First-principles data

r2SCAN predicts that K2LiGaF6 (space group Fm-3m) has a shear modulus of 31 GPa and a Young's modulus of 79 GPa.

r2SCAN+rVV10 predicts that arsenopyrite-type FeSbS has a volume of 16.3 Å³ per atom. Experiment gives it a volume of 16.63 Å³/atom (diffraction).

r2SCAN, of the electrons alone, at long wavelengths gives ordered CaTe0.8S0.2 (space group Immm) a refractive index of 2.383 and a birefringence of 0.008.

r2SCAN predicts that Zr3Ni3Sb4 (space group I-43d) (without spin polarization) has a volume of 18.8 Å³ per atom. When Zr3Ni3Sb4 (I-43d) is measured, the volume is 18.60 Å³/atom (295 K, diffraction).

r2SCAN gives SrCaYRuO6 (space group P21) a density of 5.20 g/cm³, an energy above competing phases of 17 meV/atom and a cohesive energy of 5.86 eV/atom.

r2SCAN predicts that MgBe2Se3 (space group Fdd2) has a density of 3.88 g/cm³, an energy above competing phases of 53 meV/atom and a cohesive energy of 3.88 eV/atom.

r2SCAN+rVV10 predicts that CaSn4Te5 (space group I4/mmm) has a net magnetic moment of 0.00 μB per atom.

r2SCAN gives the (201) facet of ErPtSi (space group Pnma) a surface energy of 1.57 J/m².

r2SCAN gives MgInAlTe4 (space group I-4) a net magnetic moment of 0.00 μB per atom.

r2SCAN gives the (310) facet of Sb2(SO3)2(SO4) (space group C2/c) a surface energy of 0.19 J/m².

r2SCAN gives K2NiF4-type Ba2RuO4 a bulk modulus of 120 GPa.

r2SCAN predicts that ordered AgAlTe1.5S0.5 (space group C2) has a density of 5.07 g/cm³, an energy above competing phases of 31 meV/atom and a cohesive energy of 3.37 eV/atom.

r2SCAN gives D019 Co3Pt (space group P63/mmc) a formation energy of -0.12 eV per atom.

PBEsol+DMFT at 600 K with a fixed double counting, paramagnetic predicts that Fe10GaB3 (space group Fm-3m) has a paramagnet's gap by DMFT of 0.0 eV, a mass enhancement by DMFT of 2.92, an electronic heat capacity coefficient γ by DMFT, per formula unit of 305.6 mJ/(mol K²), a largest instantaneous local moment along one axis by DMFT of 2.19 μB and a paramagnet's largest lasting local moment along one axis by DMFT of 1.38 μB.

r2SCAN predicts that the (151) facet of La3Ni2In7 (space group Cmmm) (without spin polarization) has a work function of 3.59 eV.

r2SCAN predicts that Li2AgAsS4 (space group I-42m) has a net magnetic moment of 0.00 μB per atom.